Simulation summary

Calculations on tetragonal AlVO₄ in I4̄ with r2SCAN meta-GGA yield a high-frequency dielectric constant ε_∞ of 2.47, a phonon contribution to the static permittivity of 1.98, a refractive index n of 1.57, a refractive index anisotropy (Δn) of 0.002, a reflectance in the transparent region below the gap of 0.050 and a high-frequency polarizability α_∞ of 9.60 Å³ per formula unit. With r2SCAN meta-GGA, we obtain for YAlO3 in Imma a high-frequency dielectric constant ε_∞ of 3.93, a phonon contribution to the static permittivity of 18.4, a refractive index n of 1.98, a refractive index anisotropy (Δn) of 0.064, a reflectance in the transparent region below the gap of 0.109 and a high-frequency polarizability α_∞ of 5.97 Å³ per formula unit. Measurements on YAlO3 (Pnma) find a refractive index of 1.95 (single crystal, at 370 nm, Ce-activated) and a size of the birefringence of 0.017 (single crystal, at 589 nm). Measurements on YAlO3 (orthorhombic distorted perovskite (Pbnm), Pnma) find an electronic permittivity of 3.625 (single crystal, along b, 300 K, spectroscopic ellipsometry). Calculations on TlSbO3 in P-31c with r²SCAN and r²SCAN+rVV10 yield a high-frequency dielectric constant ε_∞ of 4.24, a phonon contribution to the static permittivity of 6.35, a refractive index n of 2.06, a refractive index anisotropy (Δn) of 0.055, a reflectance in the transparent region below the gap of 0.120 and a high-frequency polarizability α_∞ of 10.7 Å³ per formula unit. With r2SCAN meta-GGA, we obtain for Mg2O(SO4) in C2/m a high-frequency dielectric constant ε_∞ of 2.38, a refractive index n of 1.54, a refractive index anisotropy (Δn) of 0.024, a reflectance in the transparent region below the gap of 0.046, a high-frequency polarizability α_∞ of 7.60 Å³ per formula unit and a wavenumber of the highest-lying longitudinal polar phonon of 1313 cm-1. With r2SCAN meta-GGA, we obtain for trigonal KNaTeO₃·3H₂O in P31c a high-frequency dielectric constant ε_∞ of 2.62, a phonon contribution to the static permittivity of 3.09, a refractive index n of 1.62, a refractive index anisotropy (Δn) of 0.041, a reflectance in the transparent region below the gap of 0.056 and a high-frequency polarizability α_∞ of 13.6 Å³ per formula unit. With r2SCAN meta-GGA, we obtain for orthorhombic CaTiO₃ in Cmcm (remark: has imaginary modes) a high-frequency dielectric constant ε_∞ of 5.64, a refractive index n of 2.38, a refractive index anisotropy (Δn) of 0.011, a reflectance in the transparent region below the gap of 0.166, a high-frequency polarizability α_∞ of 8.11 Å³ per formula unit and a wavenumber of the highest-lying longitudinal polar phonon of 795 cm-1. When CaTiO3 (Pnma) is measured, the electronic permittivity is 6 (from n squared). When CaTiO3 (perovskite, optically isometric) is measured, the refractive index is 2.38 (at 589 nm, stabilised by a few per cent calcium aluminate in solid solution). When CaTiO3 (perovskite, orthorhombic, Pnma) is measured, the size of the birefringence is 0.002 (single crystal, at 589 nm). Calculations on monoclinic BaMo₂O₃(PO₄)(P₂O₇) in Cc with HSE06 hybrid DFT yield a high-frequency dielectric constant ε_∞ of 3.61, a refractive index n of 1.90, a refractive index anisotropy (Δn) of 0.212, a reflectance in the transparent region below the gap of 0.096 and a high-frequency polarizability α_∞ of 30.2 Å³ per formula unit. Calculations on monoclinic VO₂F in Cc with r2SCAN meta-GGA yield a high-frequency dielectric constant ε_∞ of 4.88, a phonon contribution to the static permittivity of 24.0, a refractive index n of 2.21, a refractive index anisotropy (Δn) of 0.533, a reflectance in the transparent region below the gap of 0.142 and a high-frequency polarizability α_∞ of 6.56 Å³ per formula unit. Calculations on monoclinic Mg₂Ta₂VO₈ in C2/c with r²SCAN+U and HSE06 yield a high-frequency dielectric constant ε_∞ of 4.06, a phonon contribution to the static permittivity of 8.62, a refractive index n of 2.01, a refractive index anisotropy (Δn) of 0.066, a reflectance in the transparent region below the gap of 0.113 and a high-frequency polarizability α_∞ of 17.6 Å³ per formula unit. With HSE06 hybrid DFT, we obtain for BaB2S6 in Cmce a high-frequency dielectric constant ε_∞ of 4.58, a refractive index n of 2.14, a refractive index anisotropy (Δn) of 0.244, a reflectance in the transparent region below the gap of 0.132 and a high-frequency polarizability α_∞ of 25.1 Å³ per formula unit. Calculations on monoclinic Sr₂Ni(SeO₃)₂Cl₂ in P2₁/c with r²SCAN+U and HSE06 yield a high-frequency dielectric constant ε_∞ of 3.29, a phonon contribution to the static permittivity of 7.14, a refractive index n of 1.81, a refractive index anisotropy (Δn) of 0.090, a reflectance in the transparent region below the gap of 0.084 and a high-frequency polarizability α_∞ of 21.8 Å³ per formula unit. With r²SCAN and r²SCAN+rVV10, we obtain for hexagonal BaSb in P6̄m2 a high-frequency dielectric constant ε_∞ of 10.1, a phonon contribution to the static permittivity of 4.35, a refractive index n of 3.18, a refractive index anisotropy (Δn) of 1.612, a reflectance in the transparent region below the gap of 0.272 and a high-frequency polarizability α_∞ of 15.4 Å³ per formula unit. Calculations on triclinic CuNiF₅ in P1̄ with HSE06 hybrid DFT yield a high-frequency dielectric constant ε_∞ of 5.42, a refractive index n of 2.33, a refractive index anisotropy (Δn) of 1.443, a reflectance in the transparent region below the gap of 0.159 and a high-frequency polarizability α_∞ of 12.2 Å³ per formula unit. Calculations on KB5O6(OH)4·2H2O in Aea2 with HSE06 hybrid DFT yield a high-frequency dielectric constant ε_∞ of 2.11, a refractive index n of 1.45, a refractive index anisotropy (Δn) of 0.061, a reflectance in the transparent region below the gap of 0.034 and a high-frequency polarizability α_∞ of 17.2 Å³ per formula unit. When it is measured, the refractive index is 1.436 (santite, at 589 nm, single value given for orthorhombic crystal). Calculations on rhombohedral Rb₃H₆TeO₆Cl₃ in R3̄c with HSE06 hybrid DFT yield a high-frequency dielectric constant ε_∞ of 2.37, a refractive index n of 1.54, a refractive index anisotropy (Δn) of 0.013, a reflectance in the transparent region below the gap of 0.045 and a high-frequency polarizability α_∞ of 24.3 Å³ per formula unit. Calculations on monoclinic Zn₂Ge₃O₈ in C2/m with r2SCAN meta-GGA yield a high-frequency dielectric constant ε_∞ of 3.73, a phonon contribution to the static permittivity of 7.34, a refractive index n of 1.93, a refractive index anisotropy (Δn) of 0.100, a reflectance in the transparent region below the gap of 0.101 and a high-frequency polarizability α_∞ of 15.3 Å³ per formula unit. With HSE06 hybrid DFT, we obtain for MgGeIrO6 in P-31c a high-frequency dielectric constant ε_∞ of 7.06, a refractive index n of 2.66, a refractive index anisotropy (Δn) of 0.626, a reflectance in the transparent region below the gap of 0.205 and a high-frequency polarizability α_∞ of 15.3 Å³ per formula unit. Calculations on tetragonal Ba₅Y₈Mn₄O₂₁ in I4/m with HSE06 hybrid DFT yield a high-frequency dielectric constant ε_∞ of 4.04, a refractive index n of 2.01, a refractive index anisotropy (Δn) of 0.019, a reflectance in the transparent region below the gap of 0.113 and a high-frequency polarizability α_∞ of 66.5 Å³ per formula unit. With r²SCAN and r²SCAN+rVV10, we obtain for rhombohedral NaSmSe₂ in R3̄m a high-frequency dielectric constant ε_∞ of 5.60, a phonon contribution to the static permittivity of 8.17, a refractive index n of 2.37, a refractive index anisotropy (Δn) of 0.309, a reflectance in the transparent region below the gap of 0.165 and a high-frequency polarizability α_∞ of 15.1 Å³ per formula unit. With r2SCAN meta-GGA, we obtain for orthorhombic GaBF₄ in Pnma a high-frequency dielectric constant ε_∞ of 2.39, a phonon contribution to the static permittivity of 16.2, a refractive index n of 1.55, a refractive index anisotropy (Δn) of 0.009, a reflectance in the transparent region below the gap of 0.046 and a high-frequency polarizability α_∞ of 6.35 Å³ per formula unit. Calculations on orthorhombic BiNiB₃O₇ in Aem2 with r²SCAN+U and HSE06 yield a high-frequency dielectric constant ε_∞ of 3.91, a phonon contribution to the static permittivity of 8.26, a refractive index n of 1.98, a refractive index anisotropy (Δn) of 0.050, a reflectance in the transparent region below the gap of 0.108 and a high-frequency polarizability α_∞ of 13.0 Å³ per formula unit. Calculations on monoclinic La₂YInO₆ in P2₁/c with r2SCAN meta-GGA yield a high-frequency dielectric constant ε_∞ of 4.34, a phonon contribution to the static permittivity of 24.0, a refractive index n of 2.08, a refractive index anisotropy (Δn) of 0.052, a reflectance in the transparent region below the gap of 0.123 and a high-frequency polarizability α_∞ of 18.4 Å³ per formula unit. Calculations on rhombohedral CoTiF₆ in R3̄ with r²SCAN+U and HSE06 yield a high-frequency dielectric constant ε_∞ of 2.47, a phonon contribution to the static permittivity of 4.63, a refractive index n of 1.57, a refractive index anisotropy (Δn) of 0.013, a reflectance in the transparent region below the gap of 0.049 and a high-frequency polarizability α_∞ of 8.21 Å³ per formula unit. Calculations on HfCl4 in P2/c with HSE06 hybrid DFT yield a high-frequency dielectric constant ε_∞ of 3.08, a refractive index n of 1.75, a refractive index anisotropy (Δn) of 0.098, a reflectance in the transparent region below the gap of 0.075 and a high-frequency polarizability α_∞ of 13.1 Å³ per formula unit. With HSE06 hybrid DFT, we obtain for tetragonal TbBi₂O₄I in P4/mmm a high-frequency dielectric constant ε_∞ of 5.69, a refractive index n of 2.39, a refractive index anisotropy (Δn) of 0.185, a reflectance in the transparent region below the gap of 0.167 and a high-frequency polarizability α_∞ of 21.6 Å³ per formula unit. With HSE06 hybrid DFT, we obtain for VO2 in Pbca a high-frequency dielectric constant ε_∞ of 6.53, a refractive index n of 2.55, a refractive index anisotropy (Δn) of 0.231, a reflectance in the transparent region below the gap of 0.191 and a high-frequency polarizability α_∞ of 4.76 Å³ per formula unit. Experiment gives VO2 (P21/c) an electronic permittivity of 9.7 and a refractive index of 2.51 (at 630 nm). Calculations on triclinic MgAuF₅ in P1̄ with r2SCAN meta-GGA yield a high-frequency dielectric constant ε_∞ of 2.48, a phonon contribution to the static permittivity of 2.32, a refractive index n of 1.57, a refractive index anisotropy (Δn) of 0.229, a reflectance in the transparent region below the gap of 0.050 and a high-frequency polarizability α_∞ of 7.53 Å³ per formula unit. Calculations on monoclinic Sr₂Ti₆O₁₁N₂ in Cm with HSE06 hybrid DFT yield a high-frequency dielectric constant ε_∞ of 5.01, a refractive index n of 2.24, a refractive index anisotropy (Δn) of 0.153, a reflectance in the transparent region below the gap of 0.146 and a high-frequency polarizability α_∞ of 35.8 Å³ per formula unit. Calculations on tetragonal TaO(PO₄) with HSE06 hybrid DFT yield a high-frequency dielectric constant ε_∞ of 3.53, a refractive index n of 1.88, a refractive index anisotropy (Δn) of 0.058, a reflectance in the transparent region below the gap of 0.093 and a high-frequency polarizability α_∞ of 9.07 Å³ per formula unit. Calculations on tetragonal PF₅ in I4/m with r²SCAN and r²SCAN+rVV10 (remark: has imaginary modes) yield a high-frequency dielectric constant ε_∞ of 1.97, a refractive index n of 1.40, a refractive index anisotropy (Δn) of 0.071, a reflectance in the transparent region below the gap of 0.028, a high-frequency polarizability α_∞ of 3.93 Å³ per formula unit and a wavenumber of the highest-lying longitudinal polar phonon of 1058 cm-1. With HSE06 hybrid DFT, we obtain for alpha-quartz SiO₂ in P3₂21 a high-frequency dielectric constant ε_∞ of 2.34, a refractive index n of 1.53, a refractive index anisotropy (Δn) of 0.009, a reflectance in the transparent region below the gap of 0.044 and a high-frequency polarizability α_∞ of 2.80 Å³ per formula unit. In the lab, SiO2 (P3221) shows an electronic permittivity of 2.4 (α-quartz), a refractive index of 1.544 (quartz, at 589 nm, birefringent) and a size of the birefringence of 0.009 (quartz, amethyst quartz). Calculations on monoclinic Bi₂B₈O₁₅ in P2₁ with HSE06 hybrid DFT yield a high-frequency dielectric constant ε_∞ of 2.84, a refractive index n of 1.69, a refractive index anisotropy (Δn) of 0.132, a reflectance in the transparent region below the gap of 0.065 and a high-frequency polarizability α_∞ of 27.3 Å³ per formula unit.